LiTiRhPb (#216) (same cell size and shape as LiZrRhPb) was studied in PBEsol (remark: doubtful), where its ⟨ε∞⟩ equals 24.67 and its mean long-wavelength refractive index equals 4.966.

NiMn (#166) was studied in PET-OMat-S (machine-learned potential) (remark: without LO-TO splitting), where its highest phonon wavenumber at q = 0 (without LO–TO splitting) equals 296 1/cm.

Within PBEsol, BaSrCrTaO6 (#216) (P = 4 GPa) (remark: not the ground state) is found to have a volume of 12 Å³ per atom.

In3Al2As3Sb2 (#160) was studied in r²SCAN+D3(BJ)-ATM+SOC (remark: doubtful: it includes the strain energy of another functional's geometry), where its ΔEf equals -0.3 eV/atom.

LiVCoAl (#216) was studied in r2SCAN, where its lowest q = 0 optical phonon frequency ν_opt (minus sign if imaginary) equals 242.3 1/cm.

Within PET-MAD-S 1.6 (machine-learned potential), NiSn (#194) (+0.75% strain applied along the [0001] axis) is found to have a volume of 17 Å³ per atom. When unstrained NiSn (P63/mmc) is measured, the volume is 18.18 Å³/atom (diffraction).

Within LDA, Sc2H2IBr3 (#156) is found to have a ΔEf of -1.7 eV/atom.

LiScPtSn (F-43m) was studied in MS2, where its average electron effective mass equals 1.48 mₑ.

YGdAl4 (#216) was studied in PBEsol+SOC, where its magnetization M equals 1.2 Bohr magnetons per atom.

Sr2CaSnTe3Se (Pm) was studied in mTASK, where its directional harmonic mean hole mass ⟨1/mh*⟩⁻¹ equals 0.664 mₑ.

LaAg2Al2 (#139) (P = 6 GPa) was studied in LAK, where its calculated Eg equals 0.0 eV.

InGa2Al2P5 (#119) was studied in PBEsol, where its calculated Eg equals 1.2 eV.

Al3P2As (#44) was studied in HSE06, where its calculated Eg equals 2.2 eV.

MgAg2Cu (#139) (ε_biax = -2.4% in the (110) plane) was studied in PBEsol, where its density of states N(E) averaged over approximately EF ± 0.2 eV equals 0.292 states/eV per atom, its mean carrier speed at the Fermi energy equals 12.00 10⁵ m/s, its elastic strain energy equals 8.695 meV/atom and its average of the two in-plane principal stresses (tension taken as positive) equals -3.903 GPa.

Within vdW-DF, CdMg2STe2 (#21) is found to have a ΔEf of -0.9 eV/atom.

ScSeCl (#59) was studied in r²SCAN+D3(BJ), where its volume equals 25 Å³ per atom.

W8NbMo (#2) (ε_biax = -1.5% in the (001) plane) was studied in PBEsol, where its volume equals 16 Å³ per atom.

CaMgSe2 (#166) was studied in r²SCANh, where its calculated direct band gap equals 3.958 eV.

Within MN12-SX, RhAsSe (#198) is found to have a calculated Eg of 1.9 eV.

Within PBEsol, PtS (P42/mmc) (at 6 GPa) is found to have a volume of 18 Å³ per atom. As measured, PtS (P42/mmc) at ambient pressure has a volume of 18.36 Å³/atom (diffraction).

Within PBEsol, CdGe2O5 (#15) is found to have a ΔEf of -1.6 eV/atom.

Within r²SCAN+D4, NaAlS2 (#166) (same cell size and shape as AgAlS2) (remark: without LO-TO splitting) is found to have a highest phonon wavenumber at q = 0 (without LO–TO splitting) of 499 1/cm.

Within MS1, InSn3 (I4/mmm) is found to have a mean carrier speed at the Fermi energy of 12.92 10⁵ m/s.

Within GFN1-xTB (tight binding), InAl3P2As2 (#115) is found to have a volume of 23 Å³ per atom.

Au2ZnGeTe4 (#82) was studied in PET-OMat-S (machine-learned potential), where its lowest q = 0 optical phonon frequency ν_opt (minus sign if imaginary) equals 20.13 1/cm.

Within PBEsol, LiSc2TaO6 (#14) is found to have an elastic Debye temperature θD of 491.3 K.

Cu2ZnSiSe2Te2 (#42) was studied in HSE06, where its volume equals 24 Å³ per atom.

Within r2SCAN, TaWMo2As4 (#25) (same cell size and shape as TaWMo2P4) is found to have a density of states N(E) averaged over approximately EF ± 0.2 eV of 0.427 states/eV per atom.

Within r2SCAN, Fr2CuCl5 (#123) is found to have a magnetization M of 0.2 Bohr magnetons per atom.

Within PBEsol+DMFT, ZrNi2P2 (#139) is found to have a largest local d moment surviving at long times in the paramagnet of 0.013 μ_B, a largest instantaneous d-shell magnetic moment of 0.952 μ_B and a QP mass enhancement of 1.076.

Within AM05, CrMoPt8 (P4/m) is found to have a density of states N(E) averaged over approximately EF ± 0.2 eV of 1.085 states/eV per atom, a spin polarisation of the electronic states near the Fermi level of 4.44 % and a largest local spin magnetic moment μ_spin of 1.867 μ_B.

Ba2Sr2Cd4Si3Ge (I4mm) was studied in PBEsol, where its calculated Eg equals 0.0 eV.